cubic GaAgCs$_{2}$F$_{6}$ (Fm$\bar{3}$m, No. 225) was studied in CHGNet 0.3.0 (machine-learned potential), where its cell volume per atom equals 18 Å³ per atom.
cubic barium titanium oxide (Pm$\bar{3}$m, No. 221) was studied in LDA, where its cell volume per atom equals 12 Å³ per atom. In the lab, it shows a volume of 13.14 Å³/atom (298 K, diffraction).
tetragonal LiRbS (P4/nmm, No. 129) was studied in PET-MAD-S 1.6 (machine-learned potential), where its cell volume per atom equals 24 Å³ per atom. In experiments on it, the volume is 23.67 Å³/atom (diffraction).
monoclinic GeSiO$_{4}$ (P2$_{1}$/c, No. 14) was studied in rigid-ion Morse (force field), where its cell volume per atom equals 9 Å³ per atom.